DFT results

NaCl-type BiLu(001) surface, 12.4-Å-thick slab / DFT-PBE / average DOS within approximately ±0.2 eV of the Fermi level 0.126 states/eV per atom
ThCoSi3 (I4mm), (100) surface, 10.3 Å film / r2SCAN+rVV10 / average DOS within approximately ±0.2 eV of the Fermi level 0.376 states/eV per atom
IrNbGe(001) surface (Pnma), 11.2-Å-thick slab / DFT-PBE / average DOS within approximately ±0.2 eV of the Fermi level 0.689 states/eV per atom
GaLiGe(11-20) surface (P63mc), 6.3-Å-thick slab / DFT (LDA) (remark: doubtful) / average DOS within approximately ±0.2 eV of the Fermi level 0.222 states/eV per atom
fcc Cu / DFT-r2SCAN / average DOS within approximately ±0.2 eV of the Fermi level 0.285 states/eV per atom / Fermi-surface average of v_F 11.41 10⁵ m/s
CdPtY, (110)-oriented film, around 8 Å in thickness / DFT (LDA) / average DOS within approximately ±0.2 eV of the Fermi level 0.647 states/eV per atom
ZrSi2 (Cmcm), (001) surface, 3.7 Å film / DFT-PBE (remark: doubtful) / average DOS within approximately ±0.2 eV of the Fermi level 0.558 states/eV per atom
PtSSe (P21/m) / DFT (LDA) (remark: doubtful) / average DOS within approximately ±0.2 eV of the Fermi level 0.180 states/eV per atom
FeNi, (101)-oriented film, about 8 Å thick, with platinum in place of the outermost iron / DFT-PBEsol / average DOS within approximately ±0.2 eV of the Fermi level 0.942 states/eV per atom / DOS spin polarization near E_F -54.33 % / highest spin moment of any atom 2.876 Bohr magnetons
GeCSi6(010) surface (Cm), 7.3-Å-thick slab / DFT-PBEsol / average DOS within approximately ±0.2 eV of the Fermi level 0.239 states/eV per atom
Al4P2S3(11-20) surface (P-6m2), 15.1-Å-thick slab / vdW-DF-cx / average DOS within approximately ±0.2 eV of the Fermi level 0.149 states/eV per atom
Au (Im-3m) / DFT-r2SCAN / average DOS within approximately ±0.2 eV of the Fermi level 0.266 states/eV per atom / Fermi-surface average of v_F 14.91 10⁵ m/s
Fe3Ge (Pm-3m) / DFT-PBEsol / average DOS within approximately ±0.2 eV of the Fermi level 0.752 states/eV per atom / DOS spin polarization near E_F -62.54 % / highest spin moment of any atom 2.103 Bohr magnetons [experimental value: ordered moment = 2.2 μB (for Fe, by magnetisation measurements)]
TiZrHfN3(010) surface (Imm2), 4.4-Å-thick slab / DFT-PBEsol (remark: doubtful) / average DOS within approximately ±0.2 eV of the Fermi level 0.469 states/eV per atom
AuAg (R-3m) / PW91 / average DOS within approximately ±0.2 eV of the Fermi level 0.279 states/eV per atom / Fermi-surface average of v_F 13.39 10⁵ m/s
AgCo (P-6m2) / RPBE / average DOS within approximately ±0.2 eV of the Fermi level 0.994 states/eV per atom / Fermi-surface average of v_F 3.422 10⁵ m/s / DOS spin polarization near E_F -71.27 % / highest spin moment of any atom 1.860 Bohr magnetons
3R-NbS2 (R3m), 2D sheet, 3 monolayers / r2SCAN+D3(BJ) / average DOS within approximately ±0.2 eV of the Fermi level 0.921 states/eV per atom
Al3Pt2Nb(110) surface (Pmc21), 11.2-Å-thick slab / DFT-PBEsol / average DOS within approximately ±0.2 eV of the Fermi level 0.561 states/eV per atom
β-Sn(110) surface, 6.2-Å-thick slab / DFT-PBEsol (remark: doubtful) / average DOS within approximately ±0.2 eV of the Fermi level 0.947 states/eV per atom
Al2SbAs (P4mm) / DFT (LDA) (remark: doubtful) / average DOS within approximately ±0.2 eV of the Fermi level 0.114 states/eV per atom
MnMo(010) surface (Cmmm), 12.7-Å-thick slab / WC (remark: doubtful) / average DOS within approximately ±0.2 eV of the Fermi level 1.084 states/eV per atom / DOS spin polarization near E_F 28.17 % / highest spin moment of any atom 2.343 Bohr magnetons
MoNbS4 (Cm), 2D sheet, 2 monolayers / DFT (LDA) / average DOS within approximately ±0.2 eV of the Fermi level 0.533 states/eV per atom
D1a Ni4Mo(110) surface, 12.2-Å-thick slab / DFT-PBEsol / average DOS within approximately ±0.2 eV of the Fermi level 1.174 states/eV per atom
PtTiSi2(100) surface (Pmn21), 5.4-Å-thick slab / DFT (LDA) / average DOS within approximately ±0.2 eV of the Fermi level 0.962 states/eV per atom